Simulation summary

[HSE06] NiTe7Se8O32 (P1): calculated energy band gap = 3.71 eV
[r2SCAN] monoclinic ZrCu2Te3 (C2/m, monoclinic), (60-1) face: E_surf = 0.25 J m-2
[LDA] tetragonal In3Fe (P4_2/mnm, tetragonal), (102) face, treated as non-magnetic: work function φ = 4.45 eV
[the study of a defect (r2SCAN+rVV10, against HSE06's band edges)] monoclinic Sn2Mg2AsP3 (C2, monoclinic), Fe incorporated on the Sn sublattice: E_form (mid-gap Fermi level, growth conditions favoring the defect) = 2.43 eV, mid-gap defect formation energy minimised over sites and allowed chemical potentials = 2.43 eV
[r2SCAN+rVV10] rhombohedral lithium hexafluorotantalate (R-3, rhombohedral): electron density-of-states effective mass = 27.18 m₀, hole DOS mass = 30.82 m₀, smallest splitting between the lowest and next conduction bands near the conduction band minimum = 0.00 eV, m*_e along the lightest axis = 13.77 m₀, m*_e along the heaviest axis = 37.37 m₀, magnitude of the exchange splitting of the conduction band edge = 0.00 eV
[r2SCAN+rVV10] trigonal La3Sb2P (P-3m1, trigonal), (10-12) face: work function φ = 3.83 eV
[r2SCAN] LiMg2 (I4/mmm): calculated energy band gap = 0.00 eV
[r2SCAN+rVV10] Pb27CoSn8Te36 (Pm): ΔE_f = -0.41 eV/atom
[r2SCAN] tetragonal Al4FeTh2Ge2 (I4/mmm, tetragonal): net magnetic moment μ = 0.00 μ_B/atom
[r2SCAN] orthorhombic GaFe2 (Pnma, orthorhombic): largest site-resolved magnetic moment = 2.66 Bohr magnetons, μ_0M_s = 1.56 T, magnitude of the spin polarisation P at the Fermi energy = 14 %, FM stabilisation energy against the most favourable competing order = 113 meV per magnetic atom
[r2SCAN+rVV10] monoclinic LiGeSbTe3 (Cm, monoclinic), (010) face: E_surf = 0.44 J m-2
[HSE06+D3] beta-gallium selenide: calculated direct gap E_g^dir = 1.82 eV, calculated band gap including spin-orbit coupling = 1.73 eV, density = 5.21 g cm⁻³, signed distance to the hull of all other phases (positive above) = -84 meV per atom; vs lab value: smallest direct gap = 1.97 eV (powder, diffuse reflectance), band gap = 2.0 eV, density = 5.03 g/cm³ (hexagonal)